- In2Ga2As3Sb (Fmm2): SevenNet-0 (machine-learned potential) softest optical mode frequency at q = 0 (negative if unstable) 59.31 1/cm
- 2H-molybdenum ditelluride: r²SCAN+rVV10 volumetric mass density 7.540 g/cm3, average nearest-neighbor distance 2.724 Å, lattice parameter a 3.546 Å, lattice parameter c 14.20 Å, average distance from the Mo site to its 6 nearest neighbors 2.724 Å; vs experiment: density = 7.7 g/cm³ (hexagonal, 298 K), a = 3.52, c = 13.91 Å (single crystal, 100 K, single-crystal X-ray diffraction)
- H6VO3F3 (R3m): HSE06 calculated band gap 3.7 eV
- C7H6ClNO2 (P-1): HSE06+D3 lattice parameter a 3.820 Å, b-axis lattice constant 5.644 Å, lattice parameter c 17.29 Å, volumetric mass density 1.580 g/cm3, average nearest-neighbor distance 1.197 Å, d_min(H–first shell) 1.080 Å; vs experiment: a = 3.872, b = 5.807, c = 17.372 Å (single crystal, 293 K, single-crystal X-ray diffraction, on the paper's own axes)
- Ba2Tl2O5 (Ima2): r2SCAN formation energy from the elements -1.8 eV atom⁻¹
- Zr4Ti2NbBi (Amm2): PBEsol mean density of states in a window of roughly ±0.2 eV centred on E_F 1.145 states/eV per atom
- Pd2Co3Pt2Ni (I-4m2): r2SCAN calculated band gap 0.0 eV
- Al2Ni (I4/mcm): PBEsol mean density of states in a window of roughly ±0.4 eV centred on E_F 0.406 states/eV per atom
- PbHfN2O8 (P-3): MACE-MPA-0 (machine-learned potential) formation energy from the elements -1.1 eV atom⁻¹
- chalcopyrite CuGaTe2 (I-42d), +3% uniaxial strain along [100], other dimensions held: HSE06 calculated band gap 1.2 eV; vs experiment: unstrained CuGaTe2 (chalcopyrite, I-42d): band gap = 1.23 eV
- Be2Zn5S7 (R3m): r2SCAN hole conductivity effective mass (directional harmonic mean) 0.564 m0, VRH shear modulus G 39.98 GPa, Young's modulus (Voigt–Reuss–Hill average) 103.2 GPa, elastic modulus C11 134.6 GPa, elastic modulus C12 58.53 GPa
- ThRhAs (F-43m), on the lattice of ThRhSb: PBEsol aggregate compressional wave velocity V_P 3.526 km s⁻¹, S-wave velocity of the polycrystalline material 1.578 km s⁻¹, Debye temperature from elastic wave velocities 182.7 K
- Mg4ZnS5 (R3m), +1.5% uniaxial strain along [11-20]: HSE06 lattice parameter a 3.958 Å, lattice parameter c 48.51 Å, volumetric mass density 2.418 g/cm3, average nearest-neighbor distance 2.417 Å, d_min(S–first shell) 2.350 Å, longest S bond length in the first coordination shell 2.453 Å
- N-Nb2O5 (C2/m), -3.6% biaxial strain in the (001) plane, other dimensions held: r²SCAN+rVV10 electron effective mass m* 0.83 m0; vs experiment: Nb2O5 (α): electron mass = 4 m_e (oxygen-deficient, n-type, Seebeck effect)
- In2O6BrCl (R3m): HSE06 volumetric mass density 3.748 g/cm3, average nearest-neighbor distance 1.814 Å, lattice parameter a 6.119 Å, average distance from the In site to its 9 nearest neighbors 3.124 Å
- C10H4Cl2N2S (P-1), at 3 GPa: r²SCAN+D3(BJ) calculated band gap 1.3 eV